Calculated properties

Within MACE-MPA-0+D3(BJ) (machine-learned potential), ordered InTe₀.₅Se₀.₅ (R3m) (remark: without LO-TO splitting) is found to have a maximum zone-center phonon frequency (no LO-TO splitting) of 202 cm-1.

Bi₃SbTe₆ (Cm) was studied in optB86b-vdW, where its computed gap between the highest occupied and lowest unoccupied levels equals 0.139 eV.

Measurements on bulk Cs2HfCl6 (Fm-3m) find an optical gap of 5.6 eV (powder, photoluminescence excitation maximum of the intrinsic 375 nm emission). The (111) surface plane of vacancy-ordered double perovskite cesium hexachlorohafnate (17.9 Å slab) was studied in HSE06@PBE, where its computed band gap equals 5.82 eV.

Within PET-OMat-S (machine-learned potential), the (110) surface plane of B2 IrAl (Pm-3m) (10.6 Å slab) is found to have a surface energy of 1.80 J m⁻².

Within GGA-PBE, Ti2NbN3 (I4/mmm) is found to have a unit-cell edge length a of 3.054 Å and a unit-cell edge length c of 12.91 Å.

Within rev-vdW-DF2, a sheet of ScInSe3 (P3m1) (3 layers) is found to have a computed band gap of 0.00 eV.

Within GGA-PBEsol, the (10-10) surface plane of Hf₂ZrC₃ (P-3m1) (5.7 Å slab) is found to have a ⟨d_NN⟩ of 2.127 Å, a film thickness t from the outermost nuclear positions of 4.327 Å and a shortest interatomic distance of 2.123 Å.

A nanosheet of ordered In₀.₅Ga₀.₅Se (Cm) (2L) was studied in PBE+D3(BJ) (remark: doubtful), where its harmonic mean of the directional hole effective masses equals 2.902 mₑ.

Within r²SCAN+rVV10, a neutral Ba vacancy in BaAg2O2 (I41/amd) (30-atom cell) is found to have a computed largest spacing between adjacent energy levels near the Fermi level of 2.061 eV and a computed gap between the highest occupied and lowest unoccupied levels of 0.021 eV.

A nanosheet of SnZnTe₂ (R3m) (layer count 1) was studied in LDA (remark: doubtful), where its conduction band minimum below the vacuum level equals 4.06 eV.

A Pt_Ge⁰ center in Ti₂Pt₂GeSi (P-4m2) ((001)-oriented, in-plane biaxial strain of -0.75%, supercell size 48 atoms) was studied in GGA-PBEsol, where its total spin moment per cell equals 1.992 Bohr magnetons and its maximum local spin moment equals 0.168 Bohr magnetons.

Within GGA-PBE, In3AlP4 (Amm2) is found to have a maximum zone-centre vibrational frequency of the computational cell of 379.2 cm-1.

Within MACE-MPA-0 (machine-learned potential), the (110) surface of Pb2SSe (P4/mmm) (12.2 Å film) is found to have a surface energy of 0.13 J m⁻².

Within GGA-PBEsol, Hf7ZrCN7 (P1) is found to have a DOS near E_F (about ±0.4 eV) of 0.235 states/eV per atom.

Experimentally, bulk Ag2GeS3 (Cmc21) has a smallest direct gap of 2.13 eV (powder, UV-vis diffuse reflectance). Within HSE06@PBE, the (010) surface plane of Ag₂GeS₃ (Cmc2₁) (10.6 Å slab) is found to have a computed minimum direct energy gap of 2.002 eV.

A neutral Li interstitial in cubic BaF2 (Fm-3m) (24-atom cell) was studied in PBEsol+D3 (remark: doubtful), where its total spin moment per cell equals 0.001 Bohr magnetons and its maximum local spin moment equals 0.000 Bohr magnetons.

As measured, MoTe2 (P63/mmc) has an ionisation energy of 4.9 eV ((0001) face, photoemission). A sheet of 2H-MoTe2 (P63/mmc) (1 layer) was studied in GGA-PBEsol, where its VBM depth below vacuum equals 4.94 eV.

Experiment gives SiO2 (P6222) a = 4.999, c = 5.459 Å (β-quartz) and a density of 2.53 g/cm³ (β-quartz). SiO2 (P6222) was studied in GGA-PBEsol, where its unit-cell edge length a equals 5.074 Å, its unit-cell edge length c equals 5.553 Å and its volumetric mass density equals 2.417 g/cm^3.

Within HSE, a sheet of BiSbTe2Se (remark: doubtful: it includes the strain energy of another functional's geometry) is found to have an enthalpy of mixing from the two-dimensional end members BiSbTe₃ and BiSbSe₃ of the same structure type of 14.56 meV per atom.

The (010) surface plane of ordered Hf₀.₅Ti₀.₅O₂ (P2₁2₁2) (10.1 Å slab) was studied in rVV10, where its conduction band minimum below the vacuum level equals 4.09 eV.

Within RPBE, the (001) surface plane of ReSTe (F-43m) (15.2 Å slab) is found to have a computed band gap of 0.00 eV.

Within SevenNet-l3i5 (machine-learned potential), the (100) surface plane of orthorhombic copper germanium selenide (8.0 Å slab) is found to have a surface energy of 0.28 J m⁻².

The (11-20) surface of PtAu (P-6m2) (5.6 Å film) was studied in r²SCAN, where its ⟨d_NN⟩ equals 2.615 Å, its film thickness t from the outermost nuclear positions equals 4.142 Å and its shortest interatomic distance equals 2.544 Å.

Mg₂CdZn₂CuO₆ (Cm) was studied in GGA-PBE (remark: doubtful), where its DOS near E_F (about ±0.4 eV) equals 0.245 states/eV per atom and its spin polarization near the Fermi level equals -67.86 %.